First-principles data

SevenNet-0 (machine-learned potential) predicts that alpha-ditantalum carbide (-1% biaxial strain in the (0001) plane) (remark: without LO-TO splitting) has a highest zone-center phonon of 560 cm-1.
DFT (PBEsol) gives Mo3CrCN3 (#6) (at 1.5 GPa) a lattice constant a of 5.501 Å, a lattice constant b of 2.817 Å, a lattice constant c of 5.573 Å, a density of 8.677 g/cm³, a mean distance to the nearest neighbour of 2.099 Å and a shortest distance from Mo to its first shell of neighbours of 2.092 Å.
DFT (LDA) gives titanium(II) oxide (#131) (at 10 GPa) (remark: doubtful) a density of states within about 0.2 eV of the Fermi level of 0.639 states/eV per atom.
DFT (PBEsol) predicts that ordered Hf0.5Zr0.5GeO4 (#119) (-4.5% biaxial strain in the (001) plane, other dimensions held) has a lowest optical phonon at the zone centre (negative if imaginary) of -129.3 cm⁻¹, a mean electronic relative permittivity of 4.353, a long-wavelength refractive index (mean over directions) of 2.086 and a birefringence (extraordinary less ordinary index) of 0.090.
DFT (PBE) gives Ta3Si3C4Ge2 (#156) (at 20 GPa) a volume of 13.1 Å³/atom.
SCAN predicts that Co3NiC2 (#6) (+2.4% biaxial strain in the (001) plane, other dimensions held) has a density of states within about 0.2 eV of the Fermi level of 0.607 states/eV per atom.
HSEsol predicts that KBa4P3O (#140) has a calculated smallest direct gap of 1.986 eV.
MACE-MPA-0 (machine-learned potential) predicts that ordered Mg2Sn0.5Si0.5O4 (#216) has a lowest optical phonon at the zone centre (negative if imaginary) of 162.9 cm⁻¹.
PET-OMat-S (machine-learned potential) predicts that CsCl-type ScPt has a volume of 18.1 Å³/atom. Experimentally, it has a volume of 17.45 Å³/atom (diffraction).
DFT (PBEsol) gives Sr3HfSnO7 (#107) (+2.25% biaxial strain in the (001) plane, other dimensions held) an electron effective mass of 0.44 m_e.
DFT (PBE) gives L10 iron platinum a magnetic moment of 1.65 μB/atom. In the lab, FePt (P4/mmm) shows a net moment of 1.7 μB/atom.
DFT (LDA) predicts that PdPtNi2O4 (#12) (+2.4% biaxial strain in the (100) plane) has a volume of 10.5 Å³/atom.